{"compound": "B2 nickel monoaluminide", "system": "-2% biaxial strain in the (110) plane", "method": "EAM (force field)", "volume [Å³ per atom]": 11.1, "lab value": "unstrained NiAl (Pm-3m): volume = 11.96 Å³/atom (diffraction)"}
{"compound": "niobium tungsten sulfide (NbW₃S₈)", "space_group": "Pmm2, No. 25", "method": "GFN1-xTB (tight binding)", "volume [Å³ per atom]": 16.9}
{"compound": "CsCl-type PdIn", "system": "-2% uniaxial strain along [110]", "method": "MACE-MPA-0 (machine-learned potential)", "volume [Å³ per atom]": 17.8}
{"compound": "zirconium niobium nitride (ZrNbN₂)", "space_group": "P4/mmm, No. 123", "system": "+1% uniaxial strain along [001]", "method": "PET-OMat-S (machine-learned potential)", "volume [Å³ per atom]": 11.6}
{"compound": "HfTiN2", "space_group": "P3m1", "method": "PBEsol", "volume [Å³ per atom]": 10.4}
{"compound": "Zr2VN3", "space_group": "C2/m", "method": "PBEsol", "volume [Å³ per atom]": 11.0}
{"compound": "Cd₄SSe₂Te", "space_group": "Cm, No. 8", "system": "-2% uniaxial strain along [010]", "method": "Stillinger-Weber (force field)", "volume [Å³ per atom]": 28.1}
{"compound": "WSSe", "space_group": "R3m, No. 160", "method": "rev-vdW-DF2", "volume [Å³ per atom]": 19.2}